{"compound": "tetragonal U2W", "space_group": "#139", "system": "neutral vacancy on the U sublattice, 27-site supercell", "method": "HSE06 hybrid DFT", "density of states within about 0.4 eV of the Fermi energy [states/eV per atom]": 1.375}
{"compound": "TlCl3", "space_group": "C2/m", "method": "rev-vdW-DF2", "bulk elastic modulus [GPa]": 14}
{"compound": "orthorhombic ordered In0.25Al0.5Ga0.25As0.5P0.5", "space_group": "#25", "method": "OFR2", "volume per atom [Å³ per atom]": 23}
{"compound": "tetragonal InPO4", "space_group": "#141", "system": "Si incorporated on the In sublattice, site fraction 1/8", "method": "WC", "computed largest energy gap near the Fermi level [eV]": 2.489, "computed energy gap between occupied and unoccupied states [eV]": 0.000, "expt.": "undoped InPO4 (orthorhombic, Cmcm): band gap 4.5 eV"}
{"compound": "orthorhombic CsFe2SbP", "space_group": "#63", "method": "HSE06 hybrid DFT", "remark": "doubtful: it includes the strain energy of another functional's geometry", "mixing energy relative to CsFe2P2 and CsFe2Sb2 in the I4/mmm structure [meV/atom]": -14.61}
{"compound": "ZrS2", "system": "(001)-cut slab, slab thickness of about 13 Å", "method": "HISS+SOC", "ionization potential (IP) [eV]": 6.8}
{"compound": "monoclinic Pd2CoCuO4", "space_group": "#10", "method": "DFT (PBEsol)", "total magnetic moment per atom [μB/atom]": 0.1}
{"compound": "hexagonal Au2Sb", "space_group": "#194", "method": "PET-OMat-S (machine-learned potential)", "formation energy per atom [eV per atom]": 0.0}
{"compound": "cubic CaAlF6", "space_group": "#225", "method": "r2SCAN-L", "remark": "doubtful: it includes the strain energy of another functional's geometry", "formation energy per atom [eV per atom]": -3.3}
{"compound": "Ta5WC6", "space_group": "C2/m", "system": "neutral Ta vacancy (site 3 of 3), 36-atom cell, from the pure elements", "method": "r2SCAN meta-GGA", "remark": "doubtful", "defect formation energy [eV]": 3.0}
{"compound": "In3Ga3P2As4", "space_group": "P1", "system": "neutral In-on-As antisite (site 1 of 4), 24-atom cell, from the pure elements", "method": "r2SCAN-L", "remark": "doubtful: it includes the strain energy of another functional's geometry", "defect formation energy [eV]": 1.9}
{"compound": "Mg2Pb3S3Se2", "space_group": "R-3m", "system": "(11-20) surface, 6.0 Å film", "method": "HSE06 hybrid DFT", "ionization potential (IP) [eV]": 4.9}
{"compound": "Co2AgAl", "space_group": "P-6m2", "system": "Mg substituting for Ag, 1 in 9", "method": "DFT (PBEsol)", "energy of substitution [eV]": -1.0}
{"compound": "monoclinic Rb2TeBr2Cl2I2", "space_group": "#12", "method": "DFT-LDA", "volume per atom [Å³ per atom]": 32}
{"compound": "(100)-oriented tetragonal SrYSe2F surface", "space_group": "#129", "system": "10.1 Å thick film", "method": "DFT (PBEsol)", "mean NN distance [angstrom]": 2.567, "extent of the slab's atomic coordinates along the surface normal [angstrom]": 8.702, "separation of the closest pair of atoms [angstrom]": 2.316}
{"compound": "pyrite-type SiN2", "system": "As incorporated on the N sublattice, site fraction 1/16", "method": "DFT (PBEsol)", "computed largest energy gap near the Fermi level [eV]": 3.147, "computed energy gap between occupied and unoccupied states [eV]": 3.147}
{"compound": "triclinic Zr6TeSSe10", "space_group": "#1", "method": "DFT-LDA", "remark": "doubtful: it includes the strain energy of another functional's geometry", "mixing energy relative to Zr3SSe5 and Zr3TeSe5 in the Cm structure [meV/atom]": 2.375}
{"compound": "hexagonal Y2CuAs2", "space_group": "#194", "method": "DFT (PBEsol)", "formation energy per atom [eV per atom]": -1.2}
{"compound": "(110)-oriented orthorhombic Ag2Cu3Al8 surface", "space_group": "#65", "system": "20.5 Å thick film", "method": "OFR2", "remark": "doubtful: it includes the strain energy of another functional's geometry", "surface energy σ [J m⁻²]": 1.1}
{"compound": "monoclinic TiGeO4", "space_group": "#13", "system": "Nb incorporated on the Ti sublattice, site fraction 1/4", "method": "DFT (PBEsol)", "lattice parameter a [angstrom]": 4.482, "b lattice parameter [angstrom]": 5.432, "c lattice constant [angstrom]": 4.891, "doped-site bond distance d_avg, averaged over the 6 nearest neighbours [angstrom]": 1.988, "volumetric strain based on volume per atom [%]": 2.236}
{"compound": "Cu5In", "space_group": "P-62m", "system": "(10-10) surface, 15.9 Å film", "method": "DFT (PBEsol)", "E_vac − EF [eV]": 4.5}
{"compound": "tetragonal Ag2CdI4", "space_group": "#121", "method": "DFT (PBEsol)", "electron effective mass [m₀]": 0.22}
{"compound": "Ni4Cu", "space_group": "I4/m", "method": "EAM (force field)", "volume per atom [Å³ per atom]": 11}
{"compound": "(100)-oriented tetragonal Ni4Cu3Zn surface", "space_group": "#139", "system": "9.9 Å thick film", "method": "SOGGA", "E_vac − EF [eV]": 5.0}
{"compound": "monoclinic Mg2Pb5S5Se2", "space_group": "#8", "method": "HSE06 hybrid DFT", "computed largest energy gap near the Fermi level [eV]": 0.618, "computed energy gap between occupied and unoccupied states [eV]": 0.618}
{"compound": "tetragonal RuNi6Zn", "space_group": "#123", "method": "r2SCAN meta-GGA", "density of states within about 0.4 eV of the Fermi energy [states/eV per atom]": 1.296}
{"compound": "triclinic ScHf5N5", "space_group": "#2", "system": "S incorporated on the N sublattice (site 1 of 3), site fraction 1/15", "method": "DFT (PBEsol)", "density of states within about 0.4 eV of the Fermi energy [states/eV per atom]": 0.331}
{"compound": "Ta2VO6", "space_group": "P42/mnm", "system": "(100) surface, 7.1 Å film", "method": "r2SCAN meta-GGA", "remark": "not the ground state", "total magnetic moment per atom [μB/atom]": 0.3}
{"compound": "rhombohedral ScV2AlO6", "space_group": "#146", "system": "Zn incorporated on the Al sublattice, site fraction 1/4", "method": "r2SCAN+rVV10", "spin polarization around the Fermi energy [%]": 100, "total spin magnetic moment of the cell [μB]": 15}
{"compound": "tetragonal CdSe", "space_group": "#136", "method": "MACE-MPA-0 (machine-learned potential)", "volume per atom [Å³ per atom]": 32, "expt.": "CdSe (P63mc): volume 28.05 Å³/atom (diffraction)"}
{"compound": "monoclinic Ta3Mo8", "space_group": "#12", "system": "W incorporated on the Ta sublattice (site 2 of 2), site fraction 1/9", "method": "r2SCAN meta-GGA", "energy of substitution [eV]": 0.4}
{"compound": "rhombohedral Li7TaO6", "space_group": "#146", "system": "Co incorporated on the Li sublattice (site 1 of 3), site fraction 1/14", "method": "PBEsol+DMFT", "maximum long-time d-shell magnetic moment in the paramagnetic phase [μB]": 1.939, "largest instantaneous d-electron local moment [μB]": 1.970}